Simulation summary

Calculations on LiBiCr2O6 (space group Imm2) with r²SCAN yield a calculated band gap of 0.0 eV.
Measurements on LaGaO3 (Pnma) find a band gap of 4.4 eV. With r²SCAN, we obtain for LaGaO3 (space group Cmcm) a calculated band gap of 3.4 eV.
With r²SCAN, we obtain for Zr₃Ni₃Bi₄ (space group I4̄3d) a calculated band gap of 0.6 eV.
When Zn(OH)F (Pna21) is measured, the optical gap is 3.25 eV (298 K, indirect transition assumed, UV-Vis Tauc plot). Calculations on Zn(OH)F (space group Pmn21) with r²SCAN+rVV10 yield a calculated band gap of 3.4 eV.
Calculations on TaCo2Ni7 (space group P4/nmm) with r²SCAN yield a calculated band gap of 0.0 eV.
Calculations on LaScSe3 (space group Pnma) with r²SCANh yield a calculated band gap of 1.2 eV.
With an optimally tuned hybrid with spin-orbit coupling, we obtain for RbAs (space group P212121) a calculated band gap of 1.6 eV.
With GGA-PBE, we obtain for Cs₂CuVSe₄ (space group Fddd) a calculated band gap of 0.8 eV.
Calculations on Cs3CdBr5 (space group I4/mcm) with r²SCAN+rVV10 yield a calculated band gap of 3.6 eV.
With GGA-PBE, we obtain for Y₃Mn₃Te₈ (space group R3̄m) a calculated band gap of 0.0 eV.
Calculations on Sc4Ru7SiAs5 (space group P4/nmm) with r²SCAN yield a calculated band gap of 0.0 eV.
Calculations on Cs₂Pd₃Se₅ (space group P6̄m2) with HSEsol yield a calculated band gap of 1.3 eV.